Calculated properties

SCAN+rVV10 run on Sn2GeSi7 in Imm2 (remark: doubtful: it includes the strain energy of another functional's geometry) finished: formation energy per atom = 0.11 eV atom⁻¹
PET-MAD-S 1.6 (machine-learned potential) run on tetragonal SrMgLaIn in P4mm finished: formation energy per atom = -0.35 eV atom⁻¹
DFT-PBEsol run on AgPbInS3 in Cm finished: formation energy per atom = -0.39 eV atom⁻¹
r2SCAN+rVV10 run on tetragonal Rb2Mg2SbBi in P4mm (remark: doubtful: it includes the strain energy of another functional's geometry) finished: formation energy per atom = -0.66 eV atom⁻¹
PET-OMat-S (machine-learned potential) run on cubic MnIrCoGe in F-43m finished: formation energy per atom = -0.24 eV atom⁻¹
DFT-r2SCAN run on tetragonal Pt2CuZn5 in I4/mmm finished: formation energy per atom = -0.38 eV atom⁻¹
DFT (LDA) run on tetragonal Zn3CoN in P4/mmm (remark: doubtful: it includes the strain energy of another functional's geometry) finished: formation energy per atom = 0.18 eV atom⁻¹
SCAN+rVV10 run on monoclinic AgPt7Ge2 in Cm finished: formation energy per atom = -0.25 eV atom⁻¹
TM run on Ag2CuAl in Pmmm finished: formation energy per atom = 0.01 eV atom⁻¹
RPA@r2SCAN run on Sc2CF2 in P-3m1 finished: formation energy per atom = -2.62 eV atom⁻¹
LAK run on β-NaS in P63/mmc finished: formation energy per atom = -1.08 eV atom⁻¹ [experiment: formation enthalpy = -398 kJ/mol for Na2S2 (powder, 298.15 K, experimental value quoted from the National Bureau of Standards tables)]
DFT-PBEsol run on LiY2Ag in P4/mmm finished: formation energy per atom = -0.11 eV atom⁻¹
r2SCAN+D3(BJ) run on SnSiS2Te2 in P21 finished: formation energy per atom = -0.36 eV atom⁻¹
DFT (LDA) run on YInBr6 in C2 finished: formation energy per atom = -1.68 eV atom⁻¹
DFT-r2SCAN run on hexagonal Ti2AuNiAl2 in P-6m2 finished: formation energy per atom = -0.50 eV atom⁻¹
PET-MAD-S 1.6 (machine-learned potential) run on monoclinic Ba4AgAu3Sb4 in C2 finished: formation energy per atom = -1.01 eV atom⁻¹
DFT-PBEsol run on monoclinic Cu5Au in C2/m finished: formation energy per atom = -0.01 eV atom⁻¹
MS-PBEl run on tetragonal SrGe3Si in I4mm finished: formation energy per atom = -0.13 eV atom⁻¹
AM05 run on orthorhombic Al4AsSb3 in Amm2 (remark: doubtful: it includes the strain energy of another functional's geometry) finished: formation energy per atom = -0.15 eV atom⁻¹
rVV10 run on triclinic Ta2AgF12 in P-1 finished: formation energy per atom = -2.90 eV atom⁻¹
r2SCAN+rVV10 run on tetragonal CaIrMnSi2 in I-4m2 finished: formation energy per atom = -0.77 eV atom⁻¹
WC run on tetragonal CaLa2GeO in P4/mmm (remark: doubtful: it includes the strain energy of another functional's geometry) finished: formation energy per atom = -1.58 eV atom⁻¹
DFT-HSE06 run on rhombohedral CaScS2 in R-3m (remark: doubtful: it includes the strain energy of another functional's geometry) finished: formation energy per atom = -2.13 eV atom⁻¹
SCAN run on LiRuAs in P-62m (remark: doubtful: it includes the strain energy of another functional's geometry) finished: formation energy per atom = -0.45 eV atom⁻¹
r2SCAN+rVV10 run on trigonal MgYNi2Ga2 in P-3m1 finished: formation energy per atom = -0.51 eV atom⁻¹
DFT-PBEsol run on BaSr3Cl8 in Pm-3m finished: formation energy per atom = -2.57 eV atom⁻¹
PET-MAD-S 1.6 (machine-learned potential) run on hexagonal Mg2LaCuP3 in P63/mmc finished: formation energy per atom = -0.83 eV atom⁻¹
DFT-PBEsol run on orthorhombic InGa3Al2Sb6 in Pmm2 finished: formation energy per atom = -0.10 eV atom⁻¹
DFT (LDA) run on rhombohedral KNO3 in R3m finished: formation energy per atom = -1.36 eV atom⁻¹ [experiment: KNO3 (α, orthorhombic, G0_2, Pnma): formation enthalpy = -494.63 kJ/mol, or -1.0253 eV/atom (298 K)]
DFT-r2SCAN run on tetragonal MgCu2HfTe4 in I-42m finished: formation energy per atom = -0.53 eV atom⁻¹
DFT-HSE06 run on cubic HfPtNiIn in F-43m finished: formation energy per atom = -0.74 eV atom⁻¹
optB88-vdW run on rhombohedral MgHf2C in R3m finished: formation energy per atom = -0.52 eV atom⁻¹